Calculated properties

Ni₂RhPt₂ (001) in I4mm, tetragonal by RPBE → RPBE molecular adsorption energy of N₂ -0.23 eV
Cs5GdO4 in P21/m by r2SCAN meta-GGA → heat of formation -1.78 eV per atom
Rb₃Cu₈S₆ in C2/m, monoclinic by DFT (PBE) → volume per atom 19.8 Å3/atom [experiment: volume = 19.62 Å³/atom (diffraction)]
NaSn2O2F5 in C2/m by r²SCAN+rVV10 (remark: or more) → maximum eigenvalue of the hole effective-mass tensor 50 m_e